When orthorhombic CdAg2SiS2Te2 in Fmm2, no. 42 is calculated with DFT-PBEsol, the ΘD (elastic) is 189.8 K and the density of electronic states g(E) within roughly 0.4 eV on either side of the Fermi level is 0.062 states/eV per atom.

We ran DFT-PBEsol on rhombohedral CuLi4Br5 in R3m, no. 160 and found that its ΘD (elastic) is 169.2 K.

We ran DFT-PBEsol on InGa2Sb3 in C2/m and found that its ΘD (elastic) is 219.1 K.

We ran DFT-r2SCAN on orthorhombic SnCd4S3Se2 in Imm2, no. 44 and found that its ΘD (elastic) is 271.0 K.

We ran DFT-PBEsol on rhombohedral Ca2SbI in R-3m, no. 166 and found that its ΘD (elastic) is 205.0 K.

We ran DFT-PBEsol on hexagonal lanthanum lutetium oxide in P6_3/mmc, no. 194 and found that its ΘD (elastic) is 372.9 K.

When tetragonal Rh2Pt in I4/mmm, no. 139 is calculated with DFT-PBEsol, the ΘD (elastic) is 415.4 K.

We ran PET-OMAD-S (machine-learned potential) on In5NP3As in Imm2 and found that its ΘD (elastic) is 281.0 K.

When tetragonal AlInTiHf in P4mm, no. 99 is calculated with DFT-PBEsol, the ΘD (elastic) is 343.8 K.

When monoclinic Ni2Rh3 in C2/m, no. 12 is calculated with DFT-PBEsol, the ΘD (elastic) is 482.8 K.

We ran SevenNet-0 (machine-learned potential) on orthorhombic BiLi2Rb in Pmmn, no. 59 and found that its ΘD (elastic) is 161.7 K.

When rhombohedral zinc silicon nitride in R-3m, no. 166 is calculated with DFT-PBEsol, the ΘD (elastic) is 752.7 K.

We ran DFT-PBEsol on orthorhombic Ga2InAs3 in Imm2, no. 44 and found that its ΘD (elastic) is 293.3 K.

When Ba2MgAgAu4Zn4 in C2/m is calculated with DFT-PBEsol, the ΘD (elastic) is 193.3 K.

We ran DFT-r2SCAN on löllingite (iron diarsenide) (under 2 GPa pressure) and found that its ΘD (elastic) is 550.9 K. As measured, FeAs2 (Pnnm) at ambient pressure has a Debye temperature of 510 K (single crystal, calorimetric, specific heat).

When rhombohedral TlSrBaRbI6 in R3, no. 146 is calculated with PET-OMAD-S+D3(BJ) (machine-learned potential) (remark: doubtful: it relaxed to a cell whose proportions differ from the given one's by over 8%), the ΘD (elastic) is 70.24 K.